Simulation summary

Q: What does PBE0@PBE give for Li₂BiNbO₆ (lithium bismuth niobium oxide) [R3]?
A: The calculated band gap is 3.8 eV.

Task: estimate the PBE result for Co2Ag [P-3m1] (on the lattice of Co2Pd).
Answer: net magnetization 1.1 Bohr magnetons per atom

Task: estimate the PBE+rVV10L result for HgSbS2 [P3m1].
Answer: calculated band gap 0.0 eV

Task: estimate the r²SCAN+rVV10 result for Mo₃WTe₈ (molybdenum tungsten telluride) [Imm2].
Answer: longest Te–neighbour distance in the first coordination sphere 2.726 Å

Task: estimate the PBE+D4 result for beta-MgCl2 [P-3m1].
Answer: softest optical mode frequency at q = 0 (negative if unstable) 156.0 cm^-1, mean high-frequency relative permittivity 2.849, static refractive index n(0) averaged over directions 1.688 and birefringence (ne − no) -0.081
When MgCl2 (hexagonal) is measured, the refractive index is 1.59 (at 589 nm, lower of two listed values).

Task: estimate the Stillinger-Weber (force field) result for CdZnSeTe [Pmm2] (remark: without LO-TO splitting).
Answer: highest-frequency Γ mode without LO–TO splitting 301 cm^-1

Task: estimate the PBEsol result for FeCo₂ intermetallic [P6̄m2] (P = 8 GPa) (remark: doubtful: a reported test of magnetic order or of stability may not show what is said of it).
Answer: net magnetization 0.6 Bohr magnetons per atom

Task: estimate the PBEsol result for CsMgCl3 [R-3m].
Answer: cell volume per atom 27 Å3/atom

Task: estimate the PBE+U result for Cu2Cr6B4O17 [Cm].
Answer: largest local spin magnetic moment μ_spin 2.930 μ_B

Task: estimate the PBE result for NbW2MoSe8 [P-6m2] (remark: doubtful: it includes the strain energy of another functional's geometry).
Answer: formation energy -0.6 eV/atom

Task: estimate the SevenNet-l3i5 (machine-learned potential) result for SnS (stannous sulfide) [Pnma] (+2% strain along the [001] axis, no transverse cell relaxation) (remark: without LO-TO splitting).
Answer: highest-frequency Γ mode without LO–TO splitting 265 cm^-1

Task: estimate the PBEsol result for TiNiSi (titanium nickel silicide) [P6̄2m].
Answer: ρ 5.826 g/cc, mean nearest-neighbour distance 2.404 Å, lattice parameter along the a axis 6.038 Å, cell length c 3.646 Å and mean bond length between the Ni site and its 12 nearest neighbours 2.618 Å

Task: estimate the RPBE result for WTiV₂Si₄ (tungsten titanium vanadium silicide) [Pmm2] (remark: doubtful: it includes the strain energy of another functional's geometry).
Answer: formation energy -0.3 eV/atom

Q: What does PBE give for ideal β-cristobalite germanium(IV) oxide?
A: The calculated lowest direct bandgap is 2.603 eV.
In experiments on GeO2 (rutile, P42/mnm), the band gap is 4.68 eV.

Q: What does PET-OMat-S (machine-learned potential) give for CoNi₃GeSi [P3m1] (remark: without LO-TO splitting)?
A: The highest-frequency Γ mode without LO–TO splitting is 364 cm^-1.

Task: estimate the r2SCAN result for AuScSe2 [P3m1] (on the lattice of AuInSe2).
Answer: calculated lowest direct bandgap 0.403 eV

Task: estimate the PBE result for rock-salt chromium(III) nitride [Fm3̄m] (remark: not the ground state; doubtful).
Answer: cell volume per atom 9 Å3/atom
In experiments on it, the volume is 8.92 Å³/atom (diffraction).

Task: estimate the r2SCAN result for HfTi5Si6 [Pmmm] (at 10 GPa).
Answer: D(E) averaged from about 0.4 eV below to about 0.4 eV above EF 0.494 states/eV per atom

Task: estimate the rigid-ion Morse (force field) result for LiNbO3-type zinc metagermanate [R3c] (+2% (101̄0) biaxial strain).
Answer: cell volume per atom 10 Å3/atom

Task: estimate the LDA result for ZnTiWO₆ (zinc titanium tungsten oxide) [Cm] (+2% axial strain in the [100] direction) (remark: doubtful).
Answer: electron effective mass 1.48 mₑ

Q: What does PBEsol give for Bi2ScAlO6 [P4/mmm]?
A: The electron effective mass is 0.15 mₑ.

Q: What does r2SCAN give for Hf₃ZrO₈ (hafnium zirconium oxide) [P4̄2m]?
A: The softest optical mode frequency at q = 0 (negative if unstable) is 65.34 cm^-1, the mean high-frequency relative permittivity is 4.816, the static refractive index n(0) averaged over directions is 2.195 and the birefringence (ne − no) is -0.114.

Q: What does GW (G₀W₀@PBE) give for thortveitite-type zinc pyrovanadate (-1.2% axial strain in the [100] direction)?
A: The calculated lowest direct bandgap is 3.863 eV.

Task: estimate the MACE-MPA-0 (machine-learned potential) result for Sc₃Ga₂N₅ (scandium gallium nitride) [C2/m].
Answer: bulk modulus B0 197 GPa

Q: What does PBEsol give for body-centered cubic cobalt metal?
A: The cell volume per atom is 11 Å3/atom.
When Co (Fm-3m) is measured, the volume is 11.17 Å³/atom (diffraction).

Task: estimate the r2SCAN result for Sr₂BiTaO₆ (strontium bismuth tantalum oxide) [Pmm2] (P = 8 GPa).
Answer: calculated lowest direct bandgap 2.251 eV

Task: estimate the PET-MAD-S 1.6+D3(BJ) (machine-learned potential) result for Rb2BaZnF6 [P4/mmm].
Answer: softest optical mode frequency at q = 0 (negative if unstable) -182.8 cm^-1

Task: estimate the SevenNet-0 (machine-learned potential) result for Zn₂SSe [R3m] (+2.4% strain along the [0001] axis, no transverse cell relaxation).
Answer: energy difference ΔE with respect to the unstrained lattice 4.333 meV atom⁻¹ and uniaxial normal stress (compression negative) 2.590 GPa

Q: What does PET-MAD-S 1.6 (machine-learned potential) give for TaNbN₂ (tantalum niobium nitride) [P3m1] (remark: without LO-TO splitting)?
A: The highest-frequency Γ mode without LO–TO splitting is 698 cm^-1.

Q: What does PBE give for V₂MnCoSb₂ (vanadium manganese cobalt antimonide) [R3m]?
A: The cell volume per atom is 16 Å3/atom.

Q: What does PBE+D3(BJ) give for SnSi₄C₅ [R3m] (-1.5% (101̄0) biaxial strain)?
A: The hole eff. mass (directional harmonic avg.) is 0.607 mₑ.

Q: What does LDA give for 2H-CuGaO2 [P63/mmc] (-1% biaxial strain in the (11-20) plane) (remark: doubtful)?
A: The hole eff. mass (directional harmonic avg.) is 2.857 mₑ.